First-principles data

NaFeAs (space group P4/nmm), (100) surface, 5.9 Å film / DFT (PBE) / work function: 3.2 eV [expt.: NaFeAs (P4/nmm): work function 2.45 eV (on the (001) face, by laser photoemission, on a cleaved crystal)]
L12 Ni3Fe / DFT-LDA (remark: doubtful) / density of states within about 0.2 eV of the Fermi level: 0.757 states/eV per atom
yttrium aluminum nitride YAl4N5 (space group C2/m), (1 0 0) slab, 4.3 Å thick film / DFT (PBEsol) / surface energy: 3.2 J/m²
Ga3P2As (space group P3m1), Fe substituting for Ga (next to 4 P), 1 in 12 / DFT (PBEsol) (remark: doubtful) / substitution energy: 1.7 eV
MgHf2N3I (space group P4/mmm), (1 1 0) slab, 6.7 Å thick film / DFT (PBE) / surface energy: 0.6 J/m²
magnesium zinc oxide MgZn3O4 (space group Amm2), (0 1 0) slab, 11.9 Å thick film / PBEsol+D3(BJ) / electron affinity: 5.9 eV
Al2PAs (space group Pmn2_1), (1 1 0) slab, 3.4 Å thick film / DFT (PBEsol) / electron affinity: 3.2 eV
aluminium nitride, neutral vacant Al site (Va_Al), +1% biaxial (0001) strain, 36-atom supercell, Al-rich conditions / DFT (PBEsol) / defect formation energy: 9.6 eV
CdCl2-type nickelous iodide (space group R-3m), two-dimensional structure, 1L / DFT (PBEsol) (remark: not the ground state) / net moment: 0.7 μB per atom
chromium manganese telluride CrMnTe2 (space group P-3m1), (10-10) slab, 7.1 Å thick film / MACE-MPA-0 (machine-learned potential) / surface energy: 0.3 J/m²
InGaNAs (space group P3m1), (11-20) surface, 5.6 Å film / DFT-LDA / electron affinity: 4.9 eV
Co2Ge (space group Pnma), As substituting for Ge, 25% As / SCAN / density of states within about 0.4 eV of the Fermi level: 0.571 states/eV per atom / spin polarisation near the Fermi level: -25.86 % / net spin moment of the cell: 6.096 μB / largest spin moment on one atom: 1.189 μB
NaLiO8Cl2 (space group Amm2) / RPBE+D3 / volume: 13 Å³ per atom
Y2ClF, sheet / DFT (PBEsol) / calculated band gap: 0.0 eV
Lu2Al2GeSi (space group Imm2), (100) surface, 7.9 Å film / RPBE+D3 / calculated band gap: 0.0 eV
intermetallic Al2Cd (space group I4/mmm) / DFT (PBEsol) / density of states within about 0.2 eV of the Fermi level: 0.376 states/eV per atom / mean Fermi velocity: 13.43 10⁵ m/s
naquite (iron monosilicide), Co substitutional on Fe (Co_Fe), 6.25% Co-doped / DFT (PBEsol) / lattice constant a: 4.406 Å / mean distance from the doped site to its 13 nearest neighbours: 2.522 Å / change in volume per atom: -0.022 %
PtPdMg2 (space group C2/m), (010) surface, 9.0 Å film / r2SCAN meta-GGA / work function: 3.8 eV
lithium gold gallium arsenide Li4Au2GaAs (space group R3m), neutral vacant Ga site (Va_Ga), periodic cell with 32 atoms / r2SCAN meta-GGA / density of states within about 0.4 eV of the Fermi level: 0.207 states/eV per atom
scandium bismuth iron oxide Sc2BiFeO6 (space group R3) / DFT (PBEsol) / lattice constant a: 5.428 Å / lattice constant c: 14.21 Å
lithium rhodium hydride Li4RhH4 (space group I4/m), (0 0 1) slab, 8.0 Å thick film / revPBE / density of states within about 0.2 eV of the Fermi level: 0.172 states/eV per atom
Cd4SSe3 (space group Cm), (0 1 0) slab, 4.3 Å thick film / DFT (PBEsol) / surface energy: 0.3 J/m²
Au (space group Im-3m), Ag substituting for Au, 1 in 32 / DFT (PBE) (remark: doubtful) / density of states within about 0.4 eV of the Fermi level: 0.282 states/eV per atom
silver gallium bromide AgGaBr4 (space group C2/m), two-dimensional structure, 1L / PBE+D3 / hole mass (harmonic mean over directions): 0.917 m_e